compound  symmetry  case  theory  remark  mean atomic volume [Å³ per atom]  experiment
β-ZnB4O7  -  -  MS1  doubtful: the cell isn't fully relaxed  7.6  -
MgSc2TiO (magnesium scandium titanium oxide)  P4/mmm, tetragonal  -  mBEEF  -  16.9  -
GeC  R3m, rhombohedral  -  GFN1-xTB (tight binding)  -  12.4  -
NbV3O10 (niobium vanadium oxide)  P1, triclinic  -  DFT (PBEsol)  -  12.5  -
intermetallic SrRu2Sn2  I4/mmm, tetragonal  -  TM  -  22.5  -
HfMoSn2Se8 (hafnium molybdenum tin selenide)  C2/m, monoclinic  -  rev-vdW-DF2  -  24.7  -
intermetallic Nb2W5  R-3m, rhombohedral  +2% (11-20) biaxial strain  DFT (PBEsol)  -  16.5  -
Zr5SSe9  P3m1, trigonal  -  r2SCAN+D3(BJ)  -  25.2  -
CrMoB4 (chromium molybdenum boride)  P6/mmm, hexagonal  -  r2SCAN meta-GGA  doubtful  8.3  -
NbTe2  P-6m2  -  r2SCAN+D3(BJ)  -  26.6  NbTe2 (C2/m): volume 26.20 Å³/atom (diffraction)
HgZn3S3Te  R3m, rhombohedral  +0.8% (0001) biaxial strain  DFT (PBEsol)  -  22.8  -
CaCePd2As2 (calcium cerium palladium arsenide)  Pmma, orthorhombic  uniaxially strained by -2.4% along [001]  DFT (PBEsol)  -  20.2  -